formula	space group	case	method	remark	result	experimental value
PdTe2	Pa-3	-	rVV10	-	incompressibility 70 GPa	PdTe2 (trigonal layered CdI2-type, P-3m1): bulk modulus = 62.9 GPa (powder, 300 K, high-pressure XRD)
β-HGaO2	-	-	GW (G₀W₀@PBE)	-	calculated minimum direct band gap 5.403 eV	HGaO2 (Pnma): band gap = 5.27 eV (film)
BaSrZr2O6	Imm2	+1.2% uniaxial deformation along [001]	r2SCAN	-	strain energy per atom 1.475 meV atom⁻¹; σ (uniaxial, tension positive) 2.913 GPa	-
InBSb2	R3m	-	r2SCAN+D3(BJ)	-	electronic density of states near the Fermi level (within about 0.2 eV) 0.144 states/eV per atom	-
wurtzite Si0.5Ge0.5	P6_3mc	-	RPBE	-	cell volume per atom 23 Å^3/atom	-
Ti4SSe5Te2	Pm	-	MACE-MPA-0 (machine-learned potential)	doubtful: it includes the strain energy of another functional's geometry	heat of formation -0.9 eV per atom	-
MgCdHgSe3	P3m1	-	PBEsol+D3(BJ)	-	shear modulus (VRH average) 13.73 GPa; isotropic Young's modulus in the Voigt–Reuss–Hill (VRH) scheme 37.99 GPa; elastic constant C11 79.38 GPa; elastic constant C12 46.49 GPa; elastic constant C13 39.73 GPa	-
La2LuAl3O9	Cmmm	-	r2SCAN	-	longest Al–neighbour distance in the first coordination sphere 1.894 angstrom	-
Sr2TiNbO6	P4/mmm	-0.8% uniaxial strain along [001]	MACE-MPA-0 (machine-learned potential)	-	strain energy per atom 0.724 meV atom⁻¹; σ (uniaxial, tension positive) -2.268 GPa	-
ordered Mg0.5Zn0.5O	P3m1	-1.5% uniaxial deformation along [1-100]	PBE	-	static dielectric constant κ 8	-
Ti4NiCu3Al4	Pm	-	LDA	-	electronic density of states near the Fermi level (within about 0.4 eV) 1.078 states/eV per atom; degree of spin polarisation around EF 1.10 %; largest single-site spin moment (m_max) 0.417 μ_B	-
SrZrSb2	R-3m	-	PBEsol	-	calculated density 6.049 g/cc; mean NN distance 3.004 angstrom; unit-cell parameter a 4.212 angstrom; unit-cell edge length c 22.63 angstrom; Sb-site bond length averaged over the 6 nearest neighbours 3.085 angstrom	-
Ga2AlP3	I-4m2	at the lattice parameters of Ga2AlAs3	LDA	-	incompressibility 52 GPa	-
La2RuSbO6	Fm-3m	-	LDA	-	calculated density 7.758 g/cc; mean NN distance 2.159 angstrom; unit-cell parameter a 7.994 angstrom; Sb-site bond length averaged over the 6 nearest neighbours 1.990 angstrom	-
LiAgTaNbO6	R3	+1% uniaxial deformation along [1-100]	PBE	doubtful	hole conductivity effective mass (directional harmonic mean) 1.863 m0	-
CsCdBr3	P63/mmc	+0.5% uniaxial strain along [0001]	PBEsol	-	calculated band gap Eg 2.8 eV	unstrained CsCdBr3 (P63/mmc): optical gap = 4.1 eV (experimental value quoted from earlier work)
FeNiB2	Amm2	(001) in-plane biaxial strain of -1.5%, no out-of-plane cell relaxation	MACE-MPA-0 (machine-learned potential)	-	strain energy per atom 6.090 meV atom⁻¹; mean in-plane normal stress in the tension-positive convention -8.741 GPa	-
B6N5P	Cm	(001) plane strained biaxially by -2.4%	PBE	-	me* 0.44 m0	-
ordered Si0.25Ge0.75	P3m1	-	GFN1-xTB (tight binding)	-	cell volume per atom 24 Å^3/atom	-
Mn2SeSO8	Amm2	no spin	PBEsol	-	energy relative to the FM-initialized state 951.9 meV per Mn atom	-
Ca2CdZnS4	P4/mmm	-	AM05	doubtful	electronic density of states near the Fermi level (within about 0.2 eV) 0.061 states/eV per atom	-
La3Ti2AlO9	P-3m1	-	PBE	-	electronic density of states near the Fermi level (within about 0.4 eV) 0.389 states/eV per atom; degree of spin polarisation around EF 12.59 %; largest single-site spin moment (m_max) 0.327 μ_B	-
ordered Zr0.25Ti0.75O2	C222	-	PBE	-	heat of formation -3.1 eV per atom	-
L10 PtPd	-	(001) plane strained biaxially by +0.75%	PET-OMat-S (machine-learned potential)	-	strain energy per atom 0.844 meV atom⁻¹; mean in-plane normal stress in the tension-positive convention 1.159 GPa	-
In3Ga2As2Sb3	Cm	-	PBEsol	-	d_min(As–first shell) 2.475 angstrom; longest As–neighbour distance in the first coordination sphere 2.648 angstrom	-
ordered Ga0.75Al0.25P	Cm	(001) plane strained biaxially by +1.5%	PBE	-	unit-cell parameter a 14.67 angstrom; b 3.945 angstrom; unit-cell edge length c 6.705 angstrom; calculated density 3.505 g/cc; mean NN distance 2.391 angstrom; d_min(P–first shell) 2.378 angstrom	-
CdHgSeTe	Pmm2	-	LDA	-	incompressibility 51 GPa	-
ScAlN2	P-3m1	-	HSEsol	-	calculated band gap Eg 1.3 eV	-
LuNi2Si2	I4/mmm	(001) plane strained biaxially by -2%	PBEsol	-	electronic density of states near the Fermi level (within about 0.2 eV) 0.676 states/eV per atom; strain energy per atom 7.416 meV atom⁻¹; mean in-plane normal stress in the tension-positive convention -4.034 GPa	-
ZnAl2O4 spinel	Fd-3m	(001) plane strained biaxially by +1.2%	PBEsol+U	-	me* 0.35 m0	-
InGaAlP3	P3m1	(0001) plane strained biaxially by -2%	PBEsol	-	hole conductivity effective mass (directional harmonic mean) 0.256 m0; strain energy per atom 9.553 meV atom⁻¹; mean in-plane normal stress in the tension-positive convention -3.535 GPa	-
GaAl2BN4	Cm	-	SevenNet-l3i5 (machine-learned potential)	-	cell volume per atom 10 Å^3/atom	-